Calculated properties

Ni7Co2MoW2 [C2/m], (010) biaxial strain, ε∥ = -4.5%, ε⊥ = 0 by r²SCAN => average nearest-neighbor distance ⟨dNN⟩ 2.398 Å, distance from tungsten to the closest atom in its first coordination shell 2.391 Å, maximum first-shell W–neighbour separation r_max 2.545 Å
ZnPb2S2Se [Cmc21], (001) biaxial strain, ε∥ = -1.5%, ε⊥ = 0 by WC => harmonic mean of the directional hole effective masses 0.723 m0
In2S3 [R-3c] by r²SCAN => calculated energy band gap 1.01 eV; vs experimental value: In2S3 (β, I41/amd): band gap 2.0 eV
Bi3Se3O2 [I4/mmm], pressurized to 6 GPa by vdW-DF => calculated minimum direct energy gap 0.337 eV
Ta2Zr2C3 [C2/m], pressurized to 3 GPa by vdW-DF-cx => D(E) averaged from about 0.2 eV below to about 0.2 eV above EF 0.289 states/eV per atom
InAl4P4As [I-4] by LDA (remark: doubtful) => effective mass of electrons 0.32 m0
Zn2LaGeC [Cmcm], +1.6% biaxial strain parallel to (001) by LDA => D(E) averaged from about 0.2 eV below to about 0.2 eV above EF 0.416 states/eV per atom
Ni4LiSb2 [R-3m] by HSE06 => E_f -0.21 eV/atom
Ge2Si7C [R3m] by PET-OMat-S (machine-learned potential) => C44 54.74 GPa, Poisson's ratio (Hill) 0.225, empirical-model Hv 8.718 GPa, vL (polycrystal) 7.264 km s⁻¹, transverse wave speed cT in a polycrystalline solid 4.329 km s⁻¹, Debye temperature from elastic constants 534.0 K
SbSeBr [P63mc] by LDA => calculated minimum direct energy gap 0.981 eV
Zr4TiTaN6 [Amm2], +2% biaxial strain in the (100) plane by PBEsol+DMFT => highest long-lived on-site d-electron moment in the paramagnetic (PM) phase 0.070 μB, instantaneous d-shell moment (maximum over sites) 1.426 μB, mass enhancement m*/m 1.039
TiSn3S8 [R-3m], +1% biaxial strain in the (11-20) plane by PBEsol => elastic strain energy 0.984 meV/atom, mean in-plane normal stress in the tension-positive convention 0.914 GPa
ZrS2 [P63mc] by HSE06+D3(BJ) => compression modulus 46 GPa; vs experimental value: ZrS2 (P-3m1): bulk modulus 32.7 GPa (powder, synchrotron XRD without pressure medium)
InNi2PdSb [P3m1] by HSE06 => compression modulus 133 GPa
Pt5PdZn4 [P4/mmm] by RPA@PBEsol (remark: doubtful: it includes the strain energy of another functional's geometry) => E_f -0.50 eV/atom
Ga2CuPdCa [I-4m2] by PET-OMAD-S (machine-learned potential) => minimum optical phonon frequency ω_min at the Γ point (imaginary modes negative) 69.52 cm^-1
BiNa2Cs [Fm-3m], lattice parameters set to CsNa2Sb values by HSEsol => calculated energy band gap 0.79 eV
epsilon-Bi2O3 [Pccn], +1% uniaxial strain along [100] by PBEsol => threshold energy for strong absorption (10 per micrometer) 3.086 eV, reflectance (589 nm) 21.40 %, index of refraction at 589 nm 2.722, optical extinction coefficient at a wavelength of 589 nm 0.000, index of refraction at 193 nm 2.032, optical extinction coefficient at a wavelength of 193 nm 1.793; vs experimental value: unstrained Bi2O3 (monoclinic, P21/c): refractive index 2.45 (at 589 nm, only one index listed)
PtPdV [Fmm2] by r²SCAN+SOC => D(E) averaged from about 0.4 eV below to about 0.4 eV above EF 0.732 states/eV per atom
wurtzite ZnTe [P63mc], -1.6% biaxial strain parallel to (10-10) by r²SCAN => harmonic mean of the directional hole effective masses 0.296 m0, elastic strain energy 4.729 meV/atom, mean in-plane normal stress in the tension-positive convention -1.638 GPa; vs experimental value: unstrained ZnTe (zincblende, F-43m): hole mass 0.65 m_e (300 K)
Os2U [Fd-3m] by PBEsol+U => average volume per atom 17.2 Å³ per atom; vs experimental value: volume 17.68 Å³/atom (diffraction)
In4Ti7 [R-3m], ε_[0001] = +0.5%, uniaxial by BEEF-vdW (remark: doubtful) => net magnetic moment μ 0.15 μB per atom
CrMo3C2N2 [P3m1] by r²SCAN+rVV10 => average volume per atom 9.6 Å³ per atom
LuYC3N6 [Cm] by r²SCAN => density ρ 4.668 g/cc, average nearest-neighbor distance ⟨dNN⟩ 1.421 Å, lattice parameter a 14.17 Å, unit-cell parameter b 3.727 Å, lattice constant c 5.198 Å, β (conventional cell) 95.82 °
C6HCl2N3O6 [C2] by r²SCAN+rVV10 => E_f -0.11 eV/atom
PtNi [Pmma], pressurized to 9 GPa by r²SCAN => D(E) averaged from about 0.4 eV below to about 0.4 eV above EF 1.018 states/eV per atom, DOS spin polarization near EF -59.36 %, largest local magnetic moment (spin contribution) 0.940 μB; vs experimental value: Ni0.5Pt0.5 (alloy, Fm-3m) at ambient pressure: ordered moment 0.28 μB (for Ni, magnetic diffuse neutron scattering)
Ba2MgUO6 [Fm-3m], +3% biaxial strain in the (111) plane, other dimensions held by r²SCANh => calculated minimum direct energy gap 3.296 eV
FePSe [P21/c], ε_[001] = +0.75%, uniaxial by PBEsol => average volume per atom 14.2 Å³ per atom
MoRu2TiN4 [P-3m1] by mBEEF => average volume per atom 9.9 Å³ per atom
Y2SiCrO8 [I-4], pressurized to 2 GPa by PBEsol => median energy of optical transitions 4.921 eV
L12 AgPt3, ε_[111] = +0.75%, uniaxial by EAM (force field) => average volume per atom 15.1 Å³ per atom; vs experimental value: unstrained AgPt3 (Pm-3m): volume 14.83 Å³/atom (diffraction)
Sr5N2Se2 [C2/m], pressurized to 8 GPa by LDA => harmonic mean of the directional hole effective masses 0.866 m0